Simulation summary

Q: What does MACE-MPA-0 (machine-learned potential) give for SrRbCsSe$_{2}$O$_{8}$ [No. 160]?
A: The formation energy is -1.7 eV per atom.

Task: estimate the DFT-r2SCAN result for Au$_{5}$Mn [No. 189] (+2.25% shear deformation between [0001] and [1$\bar{1}$00]).
Answer: magnetic moment 0.8 μB per atom

Q: What does M06-2X give for Zn$_{5}$OSe$_{4}$ [No. 119]?
A: The theoretical band gap is 4.9 eV.

Task: estimate the optB88-vdW result for Ni2Ta4S7O5 [Amm2].
Answer: magnetic moment 0.1 μB per atom

Q: What does DFT-PBEsol give for MgHg2Zn2S5 [I-4m2]?
A: The lowest optical phonon at the zone centre (negative if imaginary) is 20.67 cm⁻¹.

Task: estimate the MACE-MPA-0+D3(BJ) (machine-learned potential) result for LuH$_{2}$I [No. 166].
Answer: elastic constant C44 13.44 GPa and Poisson's ratio (Hill average) 0.219

Task: estimate the DFT-PBEsol result for RbGeAs [No. 156].
Answer: elastic constant C33 48.62 GPa, elastic constant C44 20.16 GPa, Poisson's ratio (Hill average) 0.259, longitudinal speed of sound in a polycrystal 3.603 km/s, transverse speed of sound in a polycrystal 2.055 km/s and elastic Debye temperature 222.8 K

Task: estimate the DFT-r2SCAN result for Pd$_{2}$Ta [No. 139].
Answer: formation energy -0.5 eV per atom

Task: estimate the DD-r2SCANH result for Ga$_{2}$In$_{3}$Sc$_{3}$N$_{8}$ [No. 10].
Answer: theoretical smallest direct gap 2.725 eV

Q: What does PET-OMAD-S (machine-learned potential) give for In2PSb [Cm]?
A: The bulk modulus is 51 GPa.

Task: estimate the r2SCAN+SOC result for Ga$_{2}$Cu$_{2}$MgSr [No. 164].
Answer: density of states within about 0.2 eV of the Fermi level 0.348 states/eV per atom

Q: What does LDA+SOC give for ZnSiAs$_{2}$ [No. 160] (at a pressure of 3 GPa)?
A: The density of states within about 0.2 eV of the Fermi level is 0.149 states/eV per atom.

Q: What does DFT-r2SCAN give for Sc$_{2}$CuAsS$_{2}$ [No. 119]?
A: The formation energy is -1.3 eV per atom.

Q: What does DFT-r2SCAN give for Al$_{4}$NbLa [No. 216] (in the ScNbAl$_{4}$ lattice)?
A: The mean distance to the nearest neighbour is 2.748 Å and the mean distance from the La site to its 16 nearest neighbours is 3.092 Å.

Q: What does DFT-HSE06 give for AlGa$_{4}$N$_{4}$As [No. 119] (at a pressure of 20 GPa)?
A: The density of states within about 0.2 eV of the Fermi level is 0.040 states/eV per atom.

Task: estimate the DFT (LDA) result for Pd$_{2}$ZnSi$_{2}$ [No. 12].
Answer: density of states within about 0.4 eV of the Fermi level 0.309 states/eV per atom

Task: estimate the MS2 result for Ag$_{2}$BaSiS$_{2}$Te$_{2}$ [No. 5].
Answer: theoretical band gap 1.1 eV

Task: estimate the MACE-MPA-0 (machine-learned potential) result for AgBa$_{4}$LiC$_{2}$O$_{10}$ [No. 121].
Answer: lowest optical phonon at the zone centre (negative if imaginary) 29.54 cm⁻¹

Task: estimate the r2SCANh result for ZrGeO$_{4}$ [No. 65] ((001)-plane biaxial strain: +1.5%, cell clamped out of plane).
Answer: theoretical band gap 2.8 eV

Q: What does DFT-PBEsol give for CeNiGe3 [Fmm2]?
A: The volume is 18 Å³ per atom.

Task: estimate the DFT-PBEsol result for fluorite-type SrCl$_{2}$ [No. 225] (-1.2% equibiaxial strain in (111)) (remark: without LO-TO splitting).
Answer: highest zone-center phonon 184 cm⁻¹

Q: What does r2SCAN+D3(BJ)-ATM give for Ga$_{2}$BaO$_{4}$ [No. 88]?
A: The electron effective mass is 0.33 electron masses.

Task: estimate the PET-OMAD-S (machine-learned potential) result for AlNi [No. 198].
Answer: lowest optical phonon at the zone centre (negative if imaginary) 159.6 cm⁻¹

Q: What does PET-MAD-S 1.6 (machine-learned potential) give for Al$_{5}$ScN$_{6}$ [No. 156] (remark: without LO-TO splitting)?
A: The highest zone-center phonon is 844 cm⁻¹.

Task: estimate the OFR2 result for MoP [No. 187] (+1.5% equibiaxial strain in (0001)).
Answer: volume 15 Å³ per atom
Experimentally, unstrained MoP (P-6m2) has a volume of 14.35 Å³/atom (diffraction).

Task: estimate the DFT (LDA) result for TiMoRu6 [P4/mmm].
Answer: density of states within about 0.2 eV of the Fermi level 1.160 states/eV per atom

Task: estimate the r2SCAN+rVV10 result for Nb$_{3}$W$_{2}$C$_{5}$ [No. 187] (in the W$_{2}$Mo$_{3}$C$_{5}$ lattice).
Answer: density of states within about 0.2 eV of the Fermi level 0.455 states/eV per atom

Task: estimate the DFT-r2SCAN result for Pd$_{2}$WTa [No. 99].
Answer: density of states within about 0.2 eV of the Fermi level 1.043 states/eV per atom and mean Fermi velocity 2.773 10⁵ m/s

Q: What does DFT-PBEsol give for Fe$_{2}$SrPAs [No. 107]?
A: The formation energy is -0.8 eV per atom.

Task: estimate the optB86b-vdW result for GaNbO4 [F-43m].
Answer: formation energy -2.4 eV per atom

Task: estimate the PET-OMAD-S (machine-learned potential) result for Rb3AgMg4Sb4 [I4mm].
Answer: formation energy -0.4 eV per atom

Task: estimate the mBEEF result for WC-type HfS [P-6m2].
Answer: density of states within about 0.2 eV of the Fermi level 0.063 states/eV per atom